Simulation summary

crystal, symmetry, case, theory, remark, result, measured
KMgAs, #186, -, MACE-MPA-0 (machine-learned potential), -, volume per atom 33.5 A^3/atom, -
L12 Ni3Fe, Pm-3m, "(111) surface, 8.1 Å film", DFT-PBEsol, -, surface energy σ 2.37 J m-2, -
InVC2(10-10), #186, 5.9 Å thick layer, DFT-PBEsol, -, ionization potential (IP) 4.91 eV, -
pyrochlore In2Mn2O7, -, "neutral Mn vacancy, supercell size: 44 atoms", DFT-PBEsol, -, computed widest DOS gap near the Fermi level E_F 0.228 eV; computed HOMO-LUMO gap 0.000 eV, -
3R-GaSe, -, -, r2SCAN+D3(BJ), doubtful: it includes the strain energy of another functional's geometry, formation energy -0.68 eV atom⁻¹, "GaSe (phase not stated): formation enthalpy = -35 kcal/mol (298 K, combustion calorimetry)"
monoclinic ZrO2(010), -, 7.9 Å thick layer, DFT-PBE, -, ⟨d_NN⟩ 2.030 angstrom; height difference between the highest and lowest nuclei in the film 6.845 angstrom; shortest interatomic distance 1.935 angstrom, -
cubic PbF2, -, -, DFT (LDA), -, computed minimum direct energy gap 4.420 eV, "band gap = 5.84 eV (298 K, reflectance)"
TiMoN2(11-20), #187, 4.3 Å thick layer, DFT (LDA), -, surface energy σ 2.75 J m-2, -
YPt2Si2, #129, -, DFT-PBE, -, formation energy -1.07 eV atom⁻¹, -
HfTiSi(001), #63, 8.6 Å thick layer, DFT-PBEsol, -, electron work function 3.91 eV, -
rock-salt TaC, Fm-3m, -, DFT-PBE, -, D(E) averaged from about 0.4 eV below to about 0.4 eV above E_F 0.308 states/eV per atom, -
ordered AlP0.25As0.25Sb0.5, #160, -, DFT-PBE, -, average electron effective mass 0.15 m_0, -
L10 MnGa(110), #123, 7.7 Å thick layer, DFT-PBE, -, D(E) averaged from about 0.2 eV below to about 0.2 eV above E_F 0.860 states/eV per atom; largest local magnetic moment (spin contribution) 3.138 Bohr magnetons, -
YGaO3, #155, -, DFT-PBEsol, -, compression modulus 173 GPa, -
NiCo2S4, #141, "Pd at the Co position, 1 out of 8", DFT-PBEsol, -, cell length a 6.547 angstrom; c-axis lattice parameter 9.271 angstrom; ⟨d⟩ from the doped site to its 6 NNs 2.352 angstrom; atomic volume change ΔΩ/Ω_0 2.137 %, -
MnFe2Ni(110), #123, 3.4 Å thick layer, DFT-PBE, -, electron work function 4.53 eV, -
AlTaO4, Pbcn, "(010) surface, 16.9 Å film", MACE-MPA-0 (machine-learned potential), -, surface energy σ 1.06 J m-2, -
CdCl2-type CdBr2, -, "2D sheet, 3-layer", HSEsol, -, EA 3.99 eV, -
LiGaS2(10-10), #164, 18.3 Å thick layer, PBE+D3(BJ), doubtful: it includes the strain energy of another functional's geometry, surface energy σ 0.82 J m-2, -
CuPt-ordered InP0.5As0.5(11-20), -, 8.5 Å thick layer, PET-MAD-S 1.6+D3(BJ) (machine-learned potential), -, surface energy σ 0.76 J m-2, -
TaSiC2, #156, "P at the C position (next to 4 Ta), 1 out of 16", DFT-PBEsol, -, D(E) averaged from about 0.4 eV below to about 0.4 eV above E_F 0.260 states/eV per atom, -
CdSbS2Cl(001), #62, 19.2 Å thick layer, PET-OMat-S (machine-learned potential), -, surface energy σ 0.22 J m-2, -
Au2In3Sb, #160, biaxially strained by +2% in the ordered crystal's own (0001) plane, optB88-vdW, doubtful, D(E) averaged from about 0.4 eV below to about 0.4 eV above E_F 0.339 states/eV per atom, -
NbMoTe4, P-6m2, "neutral Te vacancy (next to 3 Nb), 24-atom cell, from the pure elements", optB88-vdW, doubtful: it includes the strain energy of another functional's geometry, energy of formation 1.90 eV, -
ZnCd5O6, #157, -, DFT-PBEsol, -, volume per atom 15.5 A^3/atom, -
Hf2ZrAl, #25, "Ti at the Al position, doped with 25% titanium", DFT-PBEsol, -, D(E) averaged from about 0.4 eV below to about 0.4 eV above E_F 0.977 states/eV per atom, -
CdI2-type FeBr2, P-3m1, "sheet, 2 layers", r2SCAN+rVV10, -, electron work function 5.24 eV, -
Ni2CuSn, Ama2, "(100) surface, 4.2 Å film", DFT-PBE, doubtful, D(E) averaged from about 0.2 eV below to about 0.2 eV above E_F 0.678 states/eV per atom, -
Ta2O5, Pmmn, "(010) surface, 6.5 Å film", vdW-DF-C09, doubtful: it includes the strain energy of another functional's geometry, surface energy σ 1.05 J m-2, -
TiPtSi(110), #216, 10.4 Å thick layer, DFT-PBE, -, ⟨d_NN⟩ 2.492 angstrom; height difference between the highest and lowest nuclei in the film 8.390 angstrom; shortest interatomic distance 2.418 angstrom, -
K2Ga3, #139, -, DFT (LDA), -, volume per atom 25.3 A^3/atom, -
2H-SiC(10-10), #186, "film thickness: 8.0 Å, termination: H", DFT-r2SCAN, -, computed minimum direct energy gap 3.653 eV, "bulk SiC (cubic, F-43m): smallest direct gap = 6.0 eV (300 K)"